Computed values

- TiPtGe (P-43m): DFT (r2SCAN) density of states within about 0.4 eV of the Fermi level 0.502 states/eV per atom, energy relative to the F-43m order 333.4 meV/atom
- CoAu2CuBi2 (C2/m): DFT (PBEsol) density of states within about 0.4 eV of the Fermi level 0.694 states/eV per atom, largest spin moment on one atom 1.083 μB
- MnFeSn (Pnma), -1.2% biaxial strain in the (001) plane: DFT (r2SCAN) density of states within about 0.4 eV of the Fermi level 0.551 states/eV per atom, spin polarisation near the Fermi level -28.57 %, largest spin moment on one atom 3.300 μB
- YRh4Si6 (I-42m): DFT (r2SCAN) density of states within about 0.4 eV of the Fermi level 0.287 states/eV per atom
- NaLaNiCuAs2 (P-6m2), -0.8% biaxial strain in the (0001) plane: DFT (PBEsol) density of states within about 0.4 eV of the Fermi level 0.510 states/eV per atom, energy relative to the unstrained cell 1.665 meV/atom, mean in-plane stress, positive in tension -1.706 GPa
- Ni2Cu4SnBi7 (Pm): mBEEF density of states within about 0.4 eV of the Fermi level 0.428 states/eV per atom
- Cu2TlBSe4 (Ama2): DFT (r2SCAN) density of states within about 0.4 eV of the Fermi level 0.224 states/eV per atom
- Ca8Pd5AuZn2 (Fmm2), Fmm2 order with 50% unlike pairs: hybrid DFT (HSE06) density of states within about 0.4 eV of the Fermi level 0.386 states/eV per atom
- FeCoPd4Ni5 (Cm): DFT (r2SCAN) density of states within about 0.4 eV of the Fermi level 0.840 states/eV per atom, spin polarisation near the Fermi level -66.60 %, largest spin moment on one atom 3.273 μB
- IrWO4 (I41md): TPSS density of states within about 0.4 eV of the Fermi level 0.472 states/eV per atom
- Co2Ni3Pt3Al4 (Pm): DFT-LDA density of states within about 0.4 eV of the Fermi level 0.837 states/eV per atom, spin polarisation near the Fermi level -26.04 %, largest spin moment on one atom 1.076 μB
- TiPdGe (Pnma): DFT-LDA density of states within about 0.4 eV of the Fermi level 0.493 states/eV per atom
- La6GeTe3S2 (C2/m), -1.2% uniaxial strain along [010]: DFT (r2SCAN) density of states within about 0.4 eV of the Fermi level 0.456 states/eV per atom, energy relative to the unstrained cell 0.953 meV/atom, uniaxial stress, positive in tension -0.855 GPa
- ScFeGe (I4/mmm), spins ferromagnetic: DFT (r2SCAN) (remark: doubtful: it relaxed to a cell whose proportions differ from the given one's by over 8%) density of states within about 0.4 eV of the Fermi level 0.730 states/eV per atom, spin polarisation near the Fermi level -26.05 %, largest spin moment on one atom 2.729 μB; vs measured: ScFeGe (P-62m): ordered moment = 0.53 μB (for Fe, at 4 K, by neutron diffraction, on a single crystal)
- Nb2WCo5Ni4 (Pmm2): DFT (r2SCAN) density of states within about 0.4 eV of the Fermi level 0.512 states/eV per atom, spin polarisation near the Fermi level -16.23 %
- Ir2Sb5O12 (C2/m): DFT (PBEsol) (remark: doubtful: the average over energy may be far from the value at the Fermi level itself, and can even change the other way) density of states within about 0.4 eV of the Fermi level 0.213 states/eV per atom